Calculations on ZrTiO4 in P21/m (at 9 GPa) with DFT-r2SCAN (remark: doubtful) yield a hole mass (harmonic mean over directions) of 1.214 m_e.

With DFT-PBEsol, we obtain for CoPd in R-3m (remark: not the ground state) a calculated band gap of 0.00 eV. Measurements on Pd0.5Co0.5 (alloy) find a band gap of 0 eV (metallic, no gap).

With DFT-PBEsol, we obtain for AlPO4 in I-4 (+2% biaxial strain in the (001) plane) an energy relative to the unstrained cell of 1.280 meV/atom and a mean in-plane stress, positive in tension of 0.651 GPa.

With DFT-PBE, we obtain for ordered Zn₀.₅Cd₀.₅SnO₃ in R3 (+3.6% uniaxial strain along [0001]) a calculated smallest direct gap of 1.144 eV.

Calculations on Ge₂ZrSnO₆ in I4mm with DFT-PBEsol yield a formation energy of -1.81 eV per atom.

Calculations on LaKSTe in R3m with LAK yield a hole mass (harmonic mean over directions) of 0.710 m_e.

With rSCAN, we obtain for SnZrSr₂O₆ in Pmm2 (remark: doubtful) a hole mass (harmonic mean over directions) of 1.351 m_e.

Calculations on Mg2Cd6S3Se5 in Cm (+2% biaxial strain in the (001) plane) with DFT-r2SCAN yield a longest distance from S to its first shell of neighbours of 2.595 Å and a strain normal to the (001) plane of -2.339 %.

With r²SCAN+rVV10, we obtain for NbHf₃O₈ in Pm-3m a bulk modulus of 284 GPa.

With DFT-PBE, we obtain for Ni₄Sc₃Ge₄ in Immm a lattice constant a of 3.913 Å, a lattice constant b of 6.623 Å and a lattice constant c of 12.93 Å.

With DFT-PBE, we obtain for alpha-aluminum(III) oxide a calculated smallest direct gap of 5.741 eV. In experiments on it, the band gap is 8.8 eV.

With DFT-r2SCAN, we obtain for InBaAs in P3m1 a hole mass (harmonic mean over directions) of 0.248 m_e.